MgScZr2, (110) film, about 9 Å thick
functional: vdW-DF2
workfunction: 3.01 eV

Hf3Ti2In3 [P63/mcm], (10-10) surface, 14.2 Å film
functional: r2SCAN+SOC
workfunction: 4.62 eV

SrBiAs (strontium bismuth arsenide) [Cmcm, orthorhombic], (001) facet, 8.7 Å thick
functional: optB88-vdW
remark: doubtful: the cells may differ in a second way, such as a distortion that only some of them made, so their differences needn't come from the stated change
workfunction: 3.68 eV

Y8Zn2In [C2/m], (110) surface, 4.8 Å film
functional: HSE06
workfunction: 2.98 eV

B19 TiPd [Pmma], (100) surface, 11.3 Å film
functional: HSE12s
workfunction: 4.03 eV

Y₆CSe₃S₂ [C2/m, monoclinic], (010) facet, 5.8 Å thick
functional: HSE06
workfunction: 2.61 eV

rutile VO2 [P42/mnm], (110) surface, 9.6 Å film
functional: HSE06
workfunction: 6.10 eV
lab value: VO2 (P21/c): work function 4.81 eV

Y6FeSn2 [P-62m], (10-10) surface, 13.9 Å film
functional: PBEsol
workfunction: 3.19 eV

CaIrCoSi₂ (calcium iridium cobalt silicide) [I4̄m2, tetragonal], (100) facet, 4.0 Å thick
functional: optB88-vdW
workfunction: 4.00 eV

Ta-W-Mo compound TaWMo₂ [P4/mmm, tetragonal], (110) facet, 4.5 Å thick
functional: LDA
workfunction: 4.38 eV

Pd [Fm-3m], (111) surface, 8.9 Å film
functional: r²SCAN
workfunction: 5.29 eV
lab value: work function 5.9 eV ((111) face)

Ag-Cu compound Ag₃Cu [R3̄m, rhombohedral], (112̄0) facet, 12.7 Å thick
functional: vdW-DF3-opt2
workfunction: 4.45 eV

Y-Sc-Ni compound YSc₂Ni₃, film, in (110) orientation,, slab thickness of about 9 Å
functional: HISS
workfunction: 3.31 eV

Y4ScSb5 [I4/m], (100) surface, 9.6 Å film
functional: PBEsol
workfunction: 4.17 eV

Hf₂ZnSi (hafnium zinc silicide) [P2₁/m, monoclinic], (110) facet, 8.9 Å thick
functional: HSE06
workfunction: 4.01 eV

Y-Au compound YAu₃ [Pmmn, orthorhombic], (001) facet, 15.3 Å thick
functional: PBEsol
workfunction: 3.70 eV

Sc₄TiSb₅ (scandium titanium antimonide), film, in (001) orientation,, roughly 14 Å in thickness, corresponding to a {100} face of the cubic parent
functional: WC
workfunction: 4.07 eV

Hf5Zr2N2 [C2/m], (010) surface, 6.6 Å film
functional: r²SCAN
workfunction: 3.45 eV

Co3CuAl2 [P4mm], (110) surface, 7.9 Å film
functional: r2SCAN+rVV10
workfunction: 4.74 eV

BaNi3P2 [C2/m], (100) surface, 6.6 Å film
functional: MS-B86bl
workfunction: 2.21 eV

Mg-Ag-Bi compound MgAgBi [P4/nmm, tetragonal], (001) facet, 6.9 Å thick
functional: PBEsol
remark: doubtful
workfunction: 3.63 eV

Zr₄NiGe (zirconium nickel germanide) [I422, tetragonal], (100) facet, 13.0 Å thick
functional: MS1
workfunction: 2.91 eV

Pt-Pd compound Pt₃Pd₂ [I4/mmm, tetragonal], (110) facet, 7.8 Å thick
functional: HSE06
workfunction: 5.43 eV

Ru3RhAl4 [P4/mmm], (110) surface, 6.3 Å film
functional: SOGGA
workfunction: 4.76 eV